Computed values

| Formula | Symmetry | System | expt. | Method | Result |
|---|---|---|---|---|---|
| monoclinic C10H4N2S2 | P2_1/c | - | - | HSE06+D3(BJ) | theoretical direct band gap 2.567 eV; directional harmonic mean hole mass ⟨1/mh*⟩⁻¹ 2.603 m₀ |
| tetragonal lithium aluminum selenide | I-42d | - | LiAlSe2 (Pna21): band gap 3.6 eV (powder, optical band gap) | hybrid DFT (HSE06) | theoretical direct band gap 3.938 eV; directional harmonic mean hole mass ⟨1/mh*⟩⁻¹ 0.556 m₀ |
| 1T-hafnium diselenide | - | +3% uniaxial strain along [1-100] | unstrained HfSe2 (1T, P-3m1): smallest direct gap 2.02 eV (reflectivity) | HSE06+D3 | theoretical direct band gap 2.019 eV; directional harmonic mean hole mass ⟨1/mh*⟩⁻¹ 0.266 m₀; energy relative to the unstrained structure 7.325 meV atom⁻¹; uniaxial tensile stress (negative in compression) 3.268 GPa |
| monoclinic C2H8CaN2O4Te2 | P2_1/c | at 8 GPa | - | hybrid DFT (HSE06) | theoretical direct band gap 3.922 eV |
| tetragonal ordered Cs0.5Na0.5CdP | P4mm | on the lattice of CsNaMg2P2 | - | B3PW91 | theoretical direct band gap 1.437 eV |
| trigonal Mg2ZnS3 | P3m1 | - | - | vdW-DF | theoretical direct band gap 2.667 eV |
| tetragonal Ag2MgGeTe4 | I-42m | - | - | revM06 | theoretical direct band gap 2.220 eV |
| hexagonal PdBaO3 | P6_3/mmc | - | - | hybrid DFT (HSE06) | theoretical direct band gap 3.468 eV |